Computed values

inverse spinel magnesium gallate (#74), uniaxial strain ε = -0.8% along [010]; DFT-PBE; calculated direct band gap 2.493 eV
Al₂GaIn₃Se₆, isolated sheet, uniaxially strained by +2.25% along a shortest lattice vector, transverse dimensions unchanged; HSE06@PBE; calculated direct band gap 2.263 eV
marcasite-type As₂Os; DFT-PBE; calculated direct band gap 0.910 eV
monoclinic BeCd₂HgSe₄ (#6); revPBE; calculated direct band gap 0.571 eV
B1 rubidium chloride, under 1.5 GPa; HSE06@PBE; calculated direct band gap 6.475 eV; vs experimental value: RbCl (rocksalt, Fm-3m) at ambient pressure: band gap 8.2 eV (80 K, direct, Γ15(3/2)-Γ1 interband threshold, optical absorption)
monoclinic cadmium metastannate (CdSnO₃) (#8); DFT-r2SCAN; calculated direct band gap 0.742 eV; vs experimental value: CdSnO3 (Pnma): band gap 3.0 eV (powder)
trigonal calcium orthogermanate (Ca₂GeO₄) (#164); HSE03; calculated direct band gap 5.109 eV
trigonal HgS₂Zn (#156); PBE+D3(BJ); calculated direct band gap 0.448 eV
monoclinic HgMg₅SSe₃Te₂ (#8); HSE06@PBE; calculated direct band gap 2.217 eV
trigonal AsO₆PbSb (#163); HSE06@PBE; calculated direct band gap 3.585 eV
Na2TaNbO6 (R3), -0.75% uniaxial strain along [0001]; DFT-PBE; calculated direct band gap 2.748 eV
monoclinic N₂OSiTi (#9), uniaxial strain ε = +0.5% along [001]; HSEsol; calculated direct band gap 3.763 eV
LaLuO3 (R-3c); HSE06@PBE; calculated direct band gap 6.289 eV; vs experimental value: LaLuO3 (Pnma): optical gap 5.6 eV (at an unstated temperature, on a single crystal)
beta-magnesium dichloride; PBE+D3(BJ); calculated direct band gap 5.568 eV; vs experimental value: MgCl2 (R-3m): band gap 9.2 eV
rhombohedral Al4C3 (R-3m), +3% biaxial strain in the (0001) plane, other dimensions held; DFT (LDA); calculated direct band gap 1.965 eV
WMo3Te8 (Pmm2); HSEsol; calculated direct band gap 1.210 eV